rev-vdW-DF2 predicts that PbSrNBr [R3m] has a volume per atom of 24.2 A^3/atom.
In the lab, TlSe (I4/mcm) shows a volume of 28.02 Å³/atom (diffraction). BLYP predicts that tetragonal thallium monoselenide [I4/mcm] has a volume per atom of 34.4 A^3/atom.